First-principles data

Formula; Symmetry; Theory; Volume [Å³/atom]; experimental value
rocksalt terbium monoselenide; Fm-3m, no. 225; DFT-PBEsol; 23.6; volume = 23.65 Å³/atom (diffraction)